crystal & symmetry & experiment & theory & result \\
\hline
AlVO$_4$ & P2/c, monoclinic & - & r2SCAN, of the electrons alone, at long wavelengths & birefringence 0.326; refractive index 2.505 \\
SrAl2H2 & P-3m1 & - & PBEsol & formation energy -0.33 eV per atom \\
Ba$_2$ZnAs$_2$ & Ibam, orthorhombic & - & r2SCAN & electronic permittivity 9.06 \\
Ge4Ir6As4S9 & Cmc21 & - & PBEsol & volume 16.8 Å³ per atom \\
RhTe & Fm$\bar{3}$m, cubic & RhTe (P63/mmc): volume 19.51 Å³/atom (diffraction) & r2SCAN & volume 20.2 Å³ per atom \\
K$_2$O$_2$ & P$\bar{6}$2m, hexagonal & K2O2 (Cmce): density 2.4 g/cm³ & r2SCAN+rVV10 & density 2.61 g/cm³; energy above competing phases 23 meV/atom; cohesive energy 3.09 eV/atom \\
Sr$_2$Pt$_2$SiP & P$\bar{6}$m2, hexagonal & - & r2SCAN & formation energy -1.10 eV per atom \\
AgBiF$_4$ & R$\bar{3}$m, rhombohedral & - & HSE06 & theoretical least direct gap 4.37 eV \\
Na$_2$Sr$_2$Hg & P4/mmm, tetragonal & - & r2SCAN & formation energy -0.23 eV per atom \\
RbPbCl$_3$ & Cmcm, orthorhombic & - & r2SCAN+rVV10 & formation energy -1.80 eV per atom \\
half-Heusler MnCoSb & - & - & r2SCAN+rVV10 & volume 16.4 Å³ per atom \\
GaAl4Sb5 & Imm2 & - & r2SCAN+rVV10 & largest Brillouin figure n⁷p²/ρv 428.1 10⁻⁹ m² s/kg; change of the mean refractive index with pressure -21.43 10⁻³ per GPa; largest stress-optic coefficient 30.2 per TPa; largest acousto-optic figure of merit for longitudinal sound 53.28 10⁻¹⁵ s³/kg \\